TaPbSe₂ in P-6m2, No. 187, uniaxially strained by -3% along [11-20] by DFT-PBEsol -> volume 23.2 Å³/atom [experiment: unstrained TaPbSe2 (P-6m2): volume 23.96 Å³/atom (diffraction)]
TaMo₃S₈ in P-6m2, No. 187, +1.5% (0001) biaxial strain by PBE+D3(BJ) -> lattice constant a 3.236 Å, lattice constant c 23.94 Å, density 5.548 g/cm³, mean distance to the nearest neighbour 2.427 Å, shortest distance from Mo to its first shell of neighbours 2.418 Å, longest distance from Mo to its first shell of neighbours 2.419 Å
La₂TiScO₆ in R-3, No. 148 by SevenNet-l3i5 (machine-learned potential) -> lowest optical phonon at the zone centre (negative if imaginary) -37.71 cm⁻¹
cubic SrTiO3 in Pm-3m, +1.6% biaxial strain in the (110) plane by PET-OMAD-S (machine-learned potential) -> volume 12.0 Å³/atom [experiment: unstrained SrTiO3 (Pm-3m): volume 11.91 Å³/atom (diffraction)]
ordered In₀.₇₅Ga₀.₂₅P in P3m1, No. 156 by HSE06+D3(BJ) -> theoretical band gap 1.36 eV [experiment: In0.75Ga0.25P (P63mc): band gap 1.6 eV (nanostructure, 10 K, photoluminescence assigned to band-to-band emission)]
Re₃P₂S₃ in P-62m, No. 189 by DFT-PBE -> volume 15.1 Å³/atom
HfMoN₂ in P-3m1, No. 164, -0.8% (11-20) biaxial strain by DFT-PBE -> volume 10.9 Å³/atom
BN in P-6m2 by r2SCANh -> theoretical band gap 5.61 eV [experiment: optical gap 6.04 eV (deep-UV cryogenic micro-photoluminescence of the exciton)]
Mg₂Zn₂SSe₃ in P3m1, No. 156, -1% (0001) biaxial strain by GLLB-SC -> theoretical band gap 3.29 eV
wurtzite aluminium arsenide in P6₃mc, No. 186 by r2SCAN+D3(BJ) -> volume 22.6 Å³/atom [experiment: AlAs (F-43m): volume 22.67 Å³/atom (diffraction)]
NaCoO₂ (sodium cobalt oxide) in Pmmn, No. 59 by vdW-DF-cx -> largest spin moment on one atom 1.557 μB
Ag₃BrI₂ in P-3m1, No. 164 by WC (remark: doubtful) -> hole mass (harmonic mean over directions) 0.421 m_e